Calculated properties

## Fe2As (space group P4/nmm), (100) surface, 3.6 Å film
GGA-PBEsol results
work function: 4.6 eV

## Cd2SSe (space group R-3m), neutral Cd_{i} center, 28-atom simulation cell, with respect to the elemental phases
MACE-MPA-0 (machine-learned potential) results
formation enthalpy: 1.2 eV

## B2 SrCd
WC results
mean density of states in a window of roughly ±0.2 eV centred on EF: 0.717 states/eV per atom
average electron speed at the Fermi level: 5.706 10⁵ m/s

## (100) TiVO4 surface (space group I-4m2), 5.7 Å thick film
GGA-PBE results
magnetic moment: 0.1 μB per atom

## (110) C11b TaNi2 surface, 9.0 Å thick film
GGA-PBE results
E_surf: 2.1 J/m^2

## W2AlSi3 (space group P4mm)
GGA-PBE results
mean density of states in a window of roughly ±0.2 eV centred on EF: 0.347 states/eV per atom

## GaAl5As6 (space group Pmm2)
GGA-PBE results
cell volume per atom: 24 Å^3/atom

## InBr (space group Cmcm), (010) surface, 18.1 Å film
GGA-PBE results
valence band maximum below the vacuum level: 4.7 eV

## (11-20) PbSn2Se3 surface (space group P-3m1), 4.2 Å thick film
GGA-PBEsol results
electron affinity (EA): 3.5 eV

## As2Se3 (space group P21/c), 2D form, 3-layer stack
HSE results
electron affinity (EA): 3.8 eV

## CsK3I2Br2 (space group I4/mmm)
PET-OMat-S+D3(BJ) (machine-learned potential) results
GH: 5.97 GPa
VRH-averaged elastic modulus E: 15.56 GPa
elastic stiffness constant C11: 31.59 GPa
elastic stiffness constant C12: 2.88 GPa
elastic stiffness constant C13: 3.70 GPa
elastic stiffness constant C33: 34.55 GPa

## Ga4AlAs5 (space group Cm)
HSE06@PBE results
calculated bandgap energy: 1.7 eV
experiment: Al0.2Ga0.8As (alloy, F-43m): band gap = 1.7 eV (film, host layers of quantum well solar cell)

## CoNiCu (space group P3m1)
PW91 results
mean density of states in a window of roughly ±0.4 eV centred on EF: 1.053 states/eV per atom
spin polarization near EF: -62.31 %
highest spin magnetic moment among all atomic sites: 1.624 μB

## TiMoS3Te (space group P3m1)
vdW-DF2 results
mean density of states in a window of roughly ±0.4 eV centred on EF: 0.379 states/eV per atom
highest spin magnetic moment among all atomic sites: 0.072 μB

## CuSn3O4 (space group P4mm), Li_{Cu} center, 1-in-4 replacement
LDA results
mean density of states in a window of roughly ±0.4 eV centred on EF: 0.196 states/eV per atom

## Sn3Si3Ge10 (space group Imm2), Mn substituting for Sn (next to 2 Ge and 2 Si), 1 in 6
HSEsol results
remark: doubtful: the moment doesn't fit the electron count, so bands are partly filled on this k-mesh
calculated gap between the highest occupied and lowest unoccupied levels: 0.000 eV
cell spin magnetic moment: 4 μB
highest spin magnetic moment among all atomic sites: 3.979 μB

## ZrTi3O8 (space group Pm), neutral O vacancy (site 3 of 8), 24-atom cell
GGA-PBEsol results
mean radial displacement of the defect's first coordination shell (positive outward): -0.096 Å
maximum host-atom displacement Δr_max: 0.346 Å

## pyrite-type PdAs2
optB88-vdW results
mean density of states in a window of roughly ±0.4 eV centred on EF: 0.254 states/eV per atom

## TaNbAsP (space group Imm2), (010) surface, 5.1 Å film
PET-OMAD-S (machine-learned potential) results
E_surf: 2.7 J/m^2

## SnGe3 (space group R3m), (11-20) surface, 4.2 Å film, hydrogen-capped
SevenNet-l3i5 (machine-learned potential) results
surface energy referenced to the bulk and molecular H2: 0.501 J/m^2

## (001) Li4RhH4 surface (space group I4/m), 6.1 Å thick film
PBE+rVV10L results
remark: doubtful: it includes the strain energy of another functional's geometry
E_surf: 0.7 J/m^2

## WMo3S8 (space group Pmm2), neutral S vacancy (site 3 of 4), 24-atom cell, from the pure elements
rev-vdW-DF2 results
formation enthalpy: 3.4 eV

## (001) RbF surface (space group Fm-3m), 16.4 Å thick film
SevenNet-0 (machine-learned potential) results
E_surf: 0.1 J/m^2

## (101) SrNi2Ge2 surface (space group I4/mmm), 7.7 Å thick film
r2SCAN+rVV10 results
calculated bandgap energy: 0.0 eV
experiment: bulk SrNi2Ge2 (ThCr2Si2 type, I4/mmm): band gap = 0 eV (a metal, no gap)

## In7N2P5 (space group Cm)
PET-OMAD-S (machine-learned potential) results
compression modulus: 77 GPa

## (11-20) HgZrS3 surface (space group R-3c), 9.9 Å thick film
GGA-PBEsol results
calculated direct band gap: 1.026 eV

## Cd5HgS6 (space group Cm), neutral Cd vacancy (site 3 of 5), 24-atom cell
HSE results
remark: doubtful: the moment doesn't fit the electron count, so bands are partly filled on this k-mesh
calculated widest band gap in the vicinity of the Fermi level: 1.595 eV
calculated gap between the highest occupied and lowest unoccupied levels: 0.000 eV
cell spin magnetic moment: 0.507 μB
highest spin magnetic moment among all atomic sites: 0.208 μB

## GaP, (110) slab, ca. 8 Å thick, outermost phosphorus exchanged for antimony
GGA-PBEsol results
valence band maximum below the vacuum level: 4.0 eV

## Mg2Hg3STe4 (space group Cm), neutral Va_{Mg} center (next to 4 Te), supercell of 30 atoms
HSE03 results
cell spin magnetic moment: 1.998 μB
highest spin magnetic moment among all atomic sites: 0.177 μB

## Sn2GeSi (space group R3m), In_{Sn} center (next to 1 Si and 3 Sn), 1-in-14 replacement
GGA-PBEsol results
remark: doubtful: it includes the strain energy of another functional's geometry
ΔE_sub: 0.2 eV

## (11-20) TiTaC2 surface (space group R-3m), 7.7 Å thick film
GGA-PBEsol results
mean nearest-neighbour (NN) spacing: 2.110 Å
extent of the slab's atomic coordinates along the surface normal: 6.164 Å
minimum interatomic distance: 2.035 Å

## chalcopyrite MgSiAs2, Sn_{Si} center, 1-in-8 replacement
HSE06@PBE results
calculated widest band gap in the vicinity of the Fermi level: 1.841 eV
calculated gap between the highest occupied and lowest unoccupied levels: 1.841 eV
experiment: undoped MgSiAs2 (I-42d): optical gap = 1.83 eV (at an unstated temperature)